Calculated properties

At the HSE level, a Fe substitutional on Ge in chalcopyrite cadmium germanium phosphide (sublattice concentration 1/8) shows a calculated max. energy gap near E$_{F}$ of 1.171 eV and a calculated energy gap between occupied and unoccupied states of 1.171 eV. When undoped CdGeP2 (I-42d) is measured, the band gap is 1.8 eV.
According to HSE, Na2H4AlO4Cl [P4/nmm] has a calculated max. energy gap near E$_{F}$ of 6.492 eV and a calculated energy gap between occupied and unoccupied states of 6.492 eV.
At the HSE level, a Li substitutional on Ti in antiferrodistortive STO (sublattice concentration 1/8) shows a calculated max. energy gap near E$_{F}$ of 2.665 eV, a calculated energy gap between occupied and unoccupied states of 0.000 eV, a total spin magnetic moment of the cell of 3 μB and a largest atomic spin magnetic moment of 0.337 μB. Experimentally, undoped SrTiO3 (perovskite, I4/mcm) has a band gap of 3.26 eV (single crystal, 3 K, optical absorption).
According to r²SCAN, a Cr substitutional on Sn in barium tin oxide Ba$_{3}$Sn$_{2}$O$_{7}$ [I4/mmm] (sublattice concentration 1/4) has a calculated max. energy gap near E$_{F}$ of 1.078 eV and a calculated energy gap between occupied and unoccupied states of 0.394 eV.